Within vdW-DF3-opt1, SnGe2 (Imm2) is found to have a mean atomic volume of 26 Å3/atom.

PbSi2CGe2 (Cm) was studied in SevenNet-0 (machine-learned potential), where its mean atomic volume equals 21 Å3/atom.

Sc7AlN8 (I4/mmm) was studied in SevenNet-l3i5+D3(BJ) (machine-learned potential), where its mean atomic volume equals 11 Å3/atom.

Within HSE06 hybrid DFT, Ru2NiAl3 (P4/mmm) is found to have a mean atomic volume of 13 Å3/atom.

Mn3HgTe4 (P1) (+1.5% uniaxial strain along [010]) was studied in GGA-PBEsol, where its mean atomic volume equals 30 Å3/atom.

LaCuZn2 (R3m) was studied in GGA-PBEsol, where its mean atomic volume equals 19 Å3/atom.

Within PET-MAD-S 1.6 (machine-learned potential), chalcostibite copper antimony disulfide (-1% biaxial strain in the (001) plane) is found to have a mean atomic volume of 21 Å3/atom. Experimentally, unstrained CuSbS2 (Pnma) has a volume of 20.69 Å³/atom (diffraction).

Within HSE06 hybrid DFT, cubic double perovskite strontium aluminum tantalate is found to have a mean atomic volume of 12 Å3/atom.

Within SevenNet-l3i5 (machine-learned potential), ZrPtCu2 (P4/mmm) is found to have a mean atomic volume of 15 Å3/atom.

Within optB88-vdW, CdHg3Te4 (I-42m) is found to have a mean atomic volume of 36 Å3/atom.

PbGe2Te3 (Cm) (+2% biaxial strain in the (001) plane) was studied in SevenNet-0 (machine-learned potential), where its mean atomic volume equals 31 Å3/atom.

Within PBE0, AgCd2InS4 (I-42m) is found to have a mean atomic volume of 25 Å3/atom.

Within r2SCAN meta-GGA, ScCd3AlO6 (R3m) (at 4 GPa) is found to have a mean atomic volume of 13 Å3/atom.

Nb2V2CN3 (P3m1) was studied in PET-MAD-S 1.6 (machine-learned potential), where its mean atomic volume equals 10 Å3/atom.

In4NPAs2 (R3m) (-1% uniaxial strain along [1-100]) was studied in r2SCAN meta-GGA, where its mean atomic volume equals 24 Å3/atom.

In4GaP2Sb3 (R3m) was studied in r2SCAN+rVV10, where its mean atomic volume equals 30 Å3/atom.

ScAuO2 (R-3m) (+1% biaxial strain in the (0001) plane) was studied in AM05, where its mean atomic volume equals 14 Å3/atom.

TaRu3Ga2 (P4/mmm) was studied in GGA-PBEsol, where its mean atomic volume equals 14 Å3/atom.

Mg2Sn2Se3Te (Cm) (-3% biaxial strain in the (100) plane) was studied in PET-OMat-S (machine-learned potential), where its mean atomic volume equals 25 Å3/atom.

Rb2Na4Ag2SO3 (Pm) was studied in GGA-PBEsol, where its mean atomic volume equals 21 Å3/atom.

HfTi3N2 (Amm2) was studied in SevenNet-l3i5 (machine-learned potential), where its mean atomic volume equals 13 Å3/atom.

LuSeF (Cmcm) was studied in HSE06 hybrid DFT, where its mean atomic volume equals 21 Å3/atom.

Within r2SCAN meta-GGA, Ba4C3F (Pm-3m) is found to have a mean atomic volume of 24 Å3/atom.

Within SevenNet-l3i5 (machine-learned potential), Y2Mn4SnSi3 (Amm2) is found to have a mean atomic volume of 17 Å3/atom.